First-principles data

1. BaSe₃Si in C2/m, No. 12: r²SCAN+D4 mean atomic volume 29 Å³/atom
2. HfAsBi in P4/nmm: TM mean atomic volume 23 Å³/atom
3. CaRh3InGe in P-6m2: DFT (r2SCAN) mean atomic volume 19 Å³/atom
4. TiAl2 in Cmmm, -1% biaxial strain in the (100) plane: AM05 mean atomic volume 15 Å³/atom; vs experimental value: unstrained TiAl2 (Cmmm): volume = 16.09 Å³/atom (diffraction)